Calculated properties

tetragonal RhPd₅ (P4/mmm, #123), (100) plane strained biaxially by -1% | r2SCAN | density of states N(E) averaged over approximately E_F ± 0.2 eV: 1.895 states/eV per atom | energy difference ΔE with respect to the unstrained lattice: 2.519 meV atom⁻¹ | mean biaxial stress (tension positive): -2.720 GPa
hexagonal Sc₄SnN₂S (P6̄m2, #187) | PBEsol (remark: without LO-TO splitting) | ω_max(Γ): 471 cm-1
tetragonal MgHgS₂ (P4̄m2, #115), -3% strain along the [100] axis, no transverse cell relaxation | HSE06 | calculated bandgap: 1.98 eV
AgTi (P-6m2) | HSE06 (remark: doubtful: it includes the strain energy of another functional's geometry) | heat of formation: 0.06 eV/atom [measured: AgTi (P4/nmm): formation enthalpy -3.199 kJ/mol (powder, direct synthesis calorimetry)]
Rb2LiBi (Cmcm) | PBEsol | Voigt–Reuss–Hill shear modulus: 6.61 GPa | E_Hill: 16.91 GPa | Voigt-Reuss-Hill Poisson ratio ν_VRH: 0.279 | polycrystalline longitudinal sound velocity: 2.320 km s⁻¹ | transverse elastic wave velocity in the polycrystal: 1.285 km s⁻¹
trigonal magnesium selenide (P3m1, #156) | r2SCAN | lowest zone-center optical phonon frequency (negative if imaginary): 32.94 cm-1 | relative permittivity ε_r (electronic contribution, averaged over directions): 4.238 | static refractive index n(0) averaged over directions: 2.058 | n_e − n_o: 0.015 [measured: MgSe (phase not stated): refractive index 2.42 (at 589 nm); MgSe (rock salt, Fm-3m): electronic permittivity 5.9]
orthorhombic Cs₂TlCl₃ (Immm, #71) | RS-DDH | calculated smallest direct gap: 6.607 eV
trigonal SrAu₂AgZn₂ (P3̄m1, #164) | PBEsol | mean atomic volume: 20.0 Å3/atom
hexagonal dihafnium sulfide (P6₃/mmc, #194), +2.4% [112̄0] uniaxial strain | HSE03 | calculated bandgap: 0.00 eV
orthorhombic MgCdSTe (Pmm2, #25), (001) plane strained biaxially by -3% | MVS | calculated bandgap: 1.94 eV
Ga4NP2As (R3m) | PBEsol | mean atomic volume: 18.5 Å3/atom
ZrNiGeSi (Pmn21) | r2SCAN | heat of formation: -0.52 eV/atom
rhombohedral SrZn₂Ga (R3̄m, #166) | HISS (remark: without LO-TO splitting) | ω_max(Γ): 200 cm-1
trigonal TiSi₂C₃ (P3m1, #156), under 10 GPa pressure | evGW0@r²SCAN | calculated bandgap: 1.77 eV
Nb2O5 (C2/m), +3% uniaxial strain along [001] | PBEsol | calculated bandgap: 2.65 eV [measured: unstrained Nb2O5 (amorphous): band gap 3.4 eV]
monoclinic silver carbonate, under 12 GPa pressure | r2SCAN | K_0: 143 GPa
cubic Co₃Ge (Pm3̄m, #221) | LAK | mean atomic volume: 12.6 Å3/atom
Pd2CuAl3 (P4/mmm) | HSE12s | calculated bandgap: 0.00 eV
orthorhombic TiCuZnCd (Pmmm, #47), fixed TiCuZnAl cell | MS-B86bl | density of states N(E) averaged over approximately E_F ± 0.2 eV: 1.005 states/eV per atom | average electron speed at the Fermi level: 3.293 10⁵ m/s
cubic Cu₃SbS₄ (P4̄3m, #215) | LDA | heat of formation: -0.34 eV/atom [measured: Cu3SbS4 (I-42m): formation enthalpy -248 kJ/mol (powder, 298 K, EMF)]
rhombohedral SrBi₂TiO₆ (R3, #146), under 4 GPa pressure | PBEsol (remark: without LO-TO splitting) | ω_max(Γ): 639 cm-1
rhombohedral SrSnS₂ (R3̄m, #166) | PET-OMat-S (machine-learned potential) (remark: without LO-TO splitting) | ω_max(Γ): 226 cm-1
tetragonal indium monoxide (I4/mmm, #139) | BEEF-vdW | heat of formation: -1.36 eV/atom
tetragonal MgAu₂Zn (P4/mmm, #123) | r²SCAN+SOC (remark: doubtful) | average electron speed at the Fermi level: 13.08 10⁵ m/s
tetragonal RhSn₂ (I4/mcm, #140), (001) plane strained biaxially by -1% | HSE06 | mean atomic volume: 19.2 Å3/atom [measured: unstrained RhSn2 (I4/mcm): volume 19.25 Å³/atom (diffraction)]
tetragonal KAlSnO₄ (I4̄, #82) | PBEsol | electron effective mass m*: 0.50 m_e
Cd2ZnS2Te (P3m1) | PBEsol | mean atomic volume: 25.8 Å3/atom
orthorhombic Si₄C₃Ge (Pmm2, #25), under 6 GPa pressure | r2SCAN (remark: without LO-TO splitting) | ω_max(Γ): 834 cm-1
orthorhombic W₂Co₃Al (Cmmm, #65), (001) plane strained biaxially by -3.6% | r2SCAN | density of states N(E) averaged over approximately E_F ± 0.2 eV: 0.894 states/eV per atom | energy difference ΔE with respect to the unstrained lattice: 47.23 meV atom⁻¹ | mean biaxial stress (tension positive): -15.11 GPa
In5P3Sb2 (I-4m2) | r2SCAN | mean atomic volume: 29.3 Å3/atom
orthorhombic Nb₂Pd (Fmmm, #69), (100) plane strained biaxially by +0.5% | LDA | mean atomic volume: 16.1 Å3/atom
rhombohedral CsAcSeTe (R3m, #160) | HSE06 | mean atomic volume: 42.5 Å3/atom